Calculated properties

compound; space group; system; experimental value; theory; remark; work function [eV]
rhombohedral RhPt; R-3m; (11-20) face, 8.2 Å film; -; RPBE; -; 4.90
cubic indium (In); Im-3m; (001) face, 17.1 Å film; In (tetragonal, I4/mmm): work function 4.12 eV; PBE; -; 3.65
orthorhombic PdPtGeSi; Pmn2_1; (100) face, 5.4 Å film; -; PBE; -; 4.65
tetragonal TiNbO4; I-4m2; (100) face, 7.8 Å film; -; PBE; -; 3.91
orthorhombic platinum silicide; -; (001) face, 5.9 Å film; PtSi (Pnma): work function 5.4 eV (approximate mid-value of reported values); LDA; -; 4.82
Ni2SeS; P-6m2; (11-20) surface, 5.4 Å film; -; RPBE; -; 4.65
TiMoN; I41md; (110) surface, 5.9 Å film; -; r2SCAN; -; 3.49
Cu4Al3; C2/m; (100) surface, 12.7 Å film; -; PW91; -; 4.23
graphite (carbon); P6_3/mmc; two-dimensional structure, 1 layer; C (graphene monolayer, P63/mmc): work function 4.63 eV (monolayer, ultraviolet photoelectron spectroscopy); r2SCAN; doubtful; 4.30
orthorhombic Cu2NiSn; Cmcm; (001) face, 6.5 Å film; -; PBE; -; 4.50
rhombohedral NbSSe; R3m; two-dimensional structure, 3 layers; -; PBE+D3(BJ); doubtful; 5.63
tantalum nitride (TaN); -; slab cut parallel to the (11-20) plane, about 10 Å thick, with V for the outermost Ta; -; HSE06; doubtful: this k-mesh is coarse for a metal; 3.63
Ni3Fe; -; slab cut parallel to the (111) plane, about 8 Å thick, with Co for the outermost Ni; -; revPBE; -; 4.64
orthorhombic VMo3; Cmmm; (010) face, 8.8 Å film; -; PBEsol; -; 4.68
C54-titanium disilicide; -; (110) face, 8.2 Å film; TiSi2 (Fddd): work function 4.1 eV; PBE; -; 4.02
MoCr2Ge6; C222; (001) surface, 20.0 Å film; -; PBE; doubtful; 4.37
TaPbSe2; P-6m2; (11-20) surface, 7.0 Å film; -; PBE; -; 4.29
Zr2PdZn; -; slab cut parallel to the (110) plane, about 10 Å thick, with Co for the outermost Pd; -; PBEsol; -; 4.13
gamma titanium aluminide; -; (110) face, 10.0 Å film; -; PBE; -; 4.04
PdNiGeSi; Pmc21; (010) surface, 17.7 Å film; -; LDA; -; 4.63
orthorhombic TaNbSb2; Imm2; (010) face, 7.4 Å film; -; PBEsol; -; 4.55
BaAlSi; P-6m2; (11-20) surface, 10.7 Å film; -; LDA; -; 3.29
niobium (Nb); -; (110) face, 18.7 Å film; work function 4.63 eV ((110) face); r2SCAN; -; 4.59
orthorhombic TiGeSi; Imm2; (010) face, 5.2 Å film; -; PBE; -; 4.21
hexagonal PdNiSi; P-62m; (10-10) face, 10.6 Å film; -; PBE; -; 4.71
WSSe; -; point defect I(S) in a sheet, 1 in 12; -; RPBE; doubtful; 3.28
B2 nickel monoaluminide; -; (110) face, 12.2 Å film; work function 4.81 eV (CsCl structure (B2), (110) face, photoemission low-energy cutoff); PBEsol; -; 4.85
hexagonal NbW2CN2; P-6m2; (11-20) face, 4.3 Å film; -; PBE; -; 4.21
monoclinic Ge2BiSbTe5; Cm; (010) face, 9.1 Å film; -; PBEsol; -; 4.61
monoclinic WMoSi4; C2/m; (100) face, 15.6 Å film; -; PBE; -; 4.52
tetragonal Li4SrN2; I4_1/amd; (110) face, 6.7 Å film; -; PBEsol; -; 3.10
rhombohedral Ga2TeSe; R-3m; (11-20) face, 7.9 Å film; -; PBEsol; -; 4.61